When Ca2H2O2ClBr in P3m1 is calculated with HSE06 hybrid DFT, the volume per atom is 16.9 Å³/atom.
We ran r2SCAN meta-GGA on Si7C in Pmm2 and found that its volume per atom is 17.3 Å³/atom.
We ran CHGNet 0.3.0 (machine-learned potential) on monoclinic CaMnSe2O8 in C2/m and found that its volume per atom is 14.9 Å³/atom.
We ran r2SCAN meta-GGA on tetragonal CaYPt2 in P4/mmm (uniaxially strained by -0.75% along [001]) and found that its volume per atom is 21.1 Å³/atom.
We ran WC on tetragonal ordered TiIn0.5Ga0.5 in P4/mmm and found that its volume per atom is 17.0 Å³/atom.
When unstrained InBi (P4/nmm) is measured, the volume is 29.88 Å³/atom (diffraction). When tetragonal indium bismuthide in P4/nmm (+0.8% (001) biaxial strain) is calculated with HSE06 hybrid DFT, the volume per atom is 30.7 Å³/atom.
We ran GGA-PBEsol on rhombohedral InGaPSb in R3m (uniaxially strained by +1.2% along [0001]) and found that its volume per atom is 27.2 Å³/atom.
When HfTi2Al4 in I4/mmm is calculated with r2SCAN meta-GGA, the volume per atom is 16.9 Å³/atom.
When CaAlSiN3 in P21 is calculated with r2SCAN+rVV10, the volume per atom is 11.6 Å³/atom.
As measured, ZnS (P63mc) has a volume of 19.81 Å³/atom (diffraction). We ran optB88-vdW on 2H-zinc sulphide and found that its volume per atom is 20.5 Å³/atom.
When tetragonal Gd5In in P4/mmm is calculated with HISS (remark: doubtful: it relaxed to a cell whose proportions differ from the given one's by over 8%), the volume per atom is 33.0 Å³/atom.
When Y2AsN in P4/mmm is calculated with HSE06 hybrid DFT, the volume per atom is 19.8 Å³/atom.
We ran SevenNet-l3i5 (machine-learned potential) on tetragonal Pb2CuO2F2 in I4/mmm and found that its volume per atom is 15.2 Å³/atom.
When CsAgC2 in P4/mmm is calculated with r2SCAN meta-GGA, the volume per atom is 30.4 Å³/atom.
When orthorhombic W2IrRh in Cmmm is calculated with optB88-vdW, the volume per atom is 15.0 Å³/atom.
When rhombohedral ordered Ga0.5Al0.5N in R-3m is calculated with DFT-LDA, the volume per atom is 8.7 Å³/atom.